{"compound": "Rb2SnTa2O7", "space_group": "Fmm2", "method": "DFT-HSE06", "computed electronic band gap [eV]": 3.27}
{"compound": "V6O13", "space_group": "Cm", "method": "DFT-r2SCAN", "cell volume per atom [Å³/atom]": 11.8, "observed": "V6O13 (Pc): volume 11.54 Å³/atom (95 K, diffraction)"}
{"compound": "Ag2Rb2SiTe4", "space_group": "Ccce", "method": "r²SCAN+rVV10", "cell volume per atom [Å³/atom]": 32.6}
{"compound": "P2Ti", "space_group": "Pnma", "system": "spin polarisation off", "method": "DFT-r2SCAN", "E_form [eV atom⁻¹]": -0.88}
{"compound": "CsCoBr3", "space_group": "P63/mmc", "method": "r²SCAN+rVV10", "ρ_calc [g/cc]": 4.77}
{"compound": "Al5Ni2Sc", "space_group": "Immm", "method": "DFT-PBE", "E_form [eV atom⁻¹]": -0.49}
{"compound": "K2TcCl6", "space_group": "P-3m1", "method": "r²SCAN+rVV10", "ρ_calc [g/cc]": 2.83, "energy relative to the most stable decomposition products [meV/atom]": 28, "cohesion energy [eV atom⁻¹]": 3.50}
{"compound": "AlCu2GaS4", "space_group": "P-42c", "method": "DFT-r2SCAN", "computed electronic band gap [eV]": 1.30}
{"compound": "CaFeF6", "space_group": "Cc", "method": "r²SCAN+U", "E_form [eV atom⁻¹]": -2.90}
{"compound": "KO3Os", "space_group": "P6_3/mmc", "method": "DFT-r2SCAN", "site magnetic moment (max.) [Bohr magnetons]": 0.87, "saturation magnetization [T]": 0.00, "lowest energy among non-FM spin configurations, referenced to FM [meV per magnetic atom]": -121}
{"compound": "FH3Si", "space_group": "Cmc2_1", "method": "optB86b-vdW", "cell volume per atom [Å³/atom]": 13.4}
{"compound": "Cl3MnMoS", "space_group": "Pm", "method": "r²SCAN+U", "site magnetic moment (max.) [Bohr magnetons]": 4.48, "saturation magnetization [T]": 0.00}
{"compound": "Br2Cl4K2Re", "space_group": "I4/mmm", "system": "transition: Néel", "method": "PBE linear response", "θ_CW (linear response) [K]": -157, "magnon bandwidth from linear-response theory [meV]": 20, "linear-response magnon speed [km/s]": 15.1}
{"compound": "K2O4Pd3", "space_group": "Fddd", "method": "r²SCAN+rVV10", "E_form [eV atom⁻¹]": -0.90}
{"compound": "InRbSe2", "space_group": "I-4m2", "method": "r²SCAN+rVV10", "magnetization M [μB/atom]": 0.00}
{"compound": "BaAuP", "space_group": "I41md", "method": "DFT-PBE", "ρ_calc [g/cc]": 7.80, "energy relative to the most stable decomposition products [meV/atom]": 35, "cohesion energy [eV atom⁻¹]": 3.69, "electronic density of states at the Fermi level N(E_F) [per eV per atom]": 0.02}